Computed values

With MACE-MPA-0 (machine-learned potential), we obtain for Sr4CdO5 in I4/mmm, no. 139 a formation energy from the elements of -2.51 eV/atom.

Calculations on CsAuCdSe2 in Cmme, no. 67 (under biaxial strain of -1.5% in the (001) plane) with DFT (r2SCAN) yield a lowest zone-center optical phonon frequency (negative if imaginary) of 36.67 cm⁻¹, an average high-frequency dielectric constant of 5.210 and a mean long-wavelength refractive index of 2.283.

Calculations on VAu5 in P2/m, no. 10 with DFT (r2SCAN) yield a lattice parameter along the a axis of 4.177 Å, a unit cell dimension b of 4.036 Å, a c of 6.473 Å, a density ρ of 16.64 g/cm^3, a mean distance to the closest neighbouring atom of 2.839 Å and a ∠(a, c) of the conventional cell of 108.7 deg.

With MACE-MPA-0 (machine-learned potential), we obtain for WPtCu in P4/nmm a formation energy from the elements of -0.16 eV/atom.

Calculations on LaAg2Pt3 in Cmmm with DFT-PBEsol yield an electronic DOS in a window of about ±0.2 eV centered on the Fermi energy of 0.447 states/eV per atom, a Hill-averaged shear modulus GH of 56.51 GPa, an isotropic Young's modulus in the Voigt–Reuss–Hill (VRH) scheme of 150.1 GPa, an isotropically averaged Drude plasma energy of 4.405 eV, an orientation-averaged ρλ product of 16.17 10⁻¹⁶ Ω m² and a Poisson's ratio (Voigt–Reuss–Hill average) of 0.328.

Calculations on lead dioxide (PbO2) in Pnnm, no. 58 (under 1.5 GPa) with DFT (LDA) (remark: doubtful: the cell may not be fully relaxed; without LO-TO splitting) yield an ω_max(Γ) of 651 cm⁻¹. When PbO2 (P42/mnm) at ambient pressure is measured, the highest zone-centre phonon is 653 cm⁻¹ (Raman).

With MACE-MPA-0 (machine-learned potential), we obtain for trigonal barium disilicide an atomic volume of 25.7 Å³ per atom. Experiment gives BaSi2 (P-3m1) a volume of 25.20 Å³/atom (diffraction).

With SevenNet-l3i5 (machine-learned potential), we obtain for Li2CdSiSe2STe in Cm, no. 8 (under biaxial strain of +2.4% in the (001) plane) a strain energy Es of 3.758 meV atom⁻¹ and an average of the two in-plane principal stresses (tension taken as positive) of 0.980 GPa.

Calculations on Ga2AlN3 in I-4m2, no. 119 (under biaxial strain of -2.25% in the (110) plane) with DFT (r2SCAN) yield a lattice strain perpendicular to the (110) planes of 2.305 %.

Calculations on Ga2Al3PBi4 in R3m, no. 160 (same cell size and shape as Ga2Al3PSb4) with hybrid DFT (HSE06) yield a calculated bandgap energy of 0.00 eV.

Calculations on BaNiPF in P4/nmm, no. 129 (under biaxial strain of +0.8% in the (001) plane) with HISS yield an electronic DOS in a window of about ±0.2 eV centered on the Fermi energy of 0.271 states/eV per atom.

With DFT (r2SCAN), we obtain for CsScCdI6 in P312, no. 149 a formation energy from the elements of -1.43 eV/atom.

Calculations on CsKZrF6 in P312, no. 149 with DFT (r2SCAN) yield an atomic volume of 23.2 Å³ per atom.

With SevenNet-0 (machine-learned potential), we obtain for MoPd4 in R-3m, no. 166 (under biaxial strain of +1.5% in the (0001) plane) a lowest zone-center optical phonon frequency (negative if imaginary) of 53.15 cm⁻¹.

With DFT (r2SCAN), we obtain for HfTiSn2C4 in P3m1 (remark: without LO-TO splitting) an ω_max(Γ) of 736 cm⁻¹.

Calculations on BaAuIn3 in I4mm, no. 107 (under biaxial strain of +2% in the (110) plane) with hybrid DFT (HSE06) (remark: without LO-TO splitting) yield an ω_max(Γ) of 136 cm⁻¹.

With DFT-PBEsol, we obtain for Nb5Mo3 in P4/mmm, no. 123 (+2% biaxial strain in (100), no Poisson relaxation) (remark: without LO-TO splitting) an ω_max(Γ) of 237 cm⁻¹.

Calculations on CaNiAuSi2 in I-4m2, no. 119 with DFT-PBEsol yield a C33 of 200.3 GPa, a C44 of 56.73 GPa, a Poisson's ratio (Voigt–Reuss–Hill average) of 0.314, a polycrystalline longitudinal sound velocity of 5.019 km/s, a polycrystalline transverse sound velocity of 2.615 km/s and a Debye temperature from elastic constants of 341.0 K.

Calculations on Sc2CuGa3 in P3m1 with MACE-MPA-0 (machine-learned potential) yield an atomic volume of 17.5 Å³ per atom.

With rVV10, we obtain for InSbGeTe4 in R3m (+2% biaxial strain in the (0001) plane, other dimensions held) a lowest zone-center optical phonon frequency (negative if imaginary) of -45.48 cm⁻¹.

Calculations on Hg6S2Te3Se in P1, no. 1 with r2SCAN+rVV10 yield an atomic volume of 30.5 Å³ per atom.

Calculations on CsCl-type nickel monoaluminide (-1% [110] uniaxial strain) with hybrid DFT (HSE06) yield an atomic volume of 11.7 Å³ per atom. When unstrained NiAl (Pm-3m) is measured, the volume is 11.96 Å³/atom (diffraction).

With HSEsol, we obtain for RbLi2BN2 in I4/mmm, no. 139 a calculated direct band gap of 4.769 eV.

Calculations on LuScTi2O7 in C2, no. 5 with PBEsol+DMFT yield a largest persistent d-electron local moment in the paramagnet of 0.000 Bohr magnetons and a maximum equal-time d-shell moment of 1.193 Bohr magnetons.

Calculations on chalcopyrite CdSiAs2 in I-42d with hybrid DFT (HSE06) yield a lattice parameter along the a axis of 5.918 Å, a c of 10.96 Å, a density ρ of 5.024 g/cm^3, a mean distance to the closest neighbouring atom of 2.437 Å, a minimum first-shell distance around Cd of 2.651 Å and a longest Cd–X distance (X = first-shell neighbor) of 2.651 Å. As measured, it has a = 5.884, c = 10.882 Å (chalcopyrite, 298 K) and a density of 5.117 g/cm³ (chalcopyrite, X-ray).

With DFT (LDA), we obtain for CsCl-type RhIn in Pm-3m, no. 221 (under biaxial strain of -1.6% in the (110) plane) a calculated bandgap energy of 0.00 eV.

Calculations on Ba2MgF6 in I4/mmm, no. 139 with B1WC yield a calculated bandgap energy of 8.66 eV.

Calculations on Nb2TiAu2 in I4/mmm with DFT-PBEsol yield a lowest zone-center optical phonon frequency (negative if imaginary) of 96.83 cm⁻¹, a ρph(300 K) in the ab plane of 32.56 micro-ohm cm, a phonon resistivity ρph parallel to c at room temperature of 66.75 micro-ohm cm, an e-ph coupling constant of 0.595 and an electron mean free path (EMFP) at room temperature of 3.107 nm.

Calculations on aluminum arsenide (AlAs) with DFT (r2SCAN) yield a lattice parameter along the a axis of 5.678 Å, a density ρ of 3.698 g/cm^3, a mean distance to the closest neighbouring atom of 2.459 Å and a shortest distance between aluminum and a neighbouring atom of 2.459 Å. Experimentally, it has a = 5.66 Å (zincblende, 291 K) and a density of 3.76 g/cm³ (zincblende).

With DFT (r2SCAN), we obtain for BaLaS2F in P4/nmm, no. 129 an atomic volume of 26.2 Å³ per atom.

Calculations on FrRb3TeSe in I2_12_12_1, no. 24 with PET-MAD-S 1.6 (machine-learned potential) yield an atomic volume of 49.5 Å³ per atom.

Calculations on TiAuZnGa in Pmmm, no. 47 with optB86b-vdW yield an electronic DOS in a window of about ±0.2 eV centered on the Fermi energy of 0.593 states/eV per atom and an average Fermi velocity of 4.229 10⁵ m/s.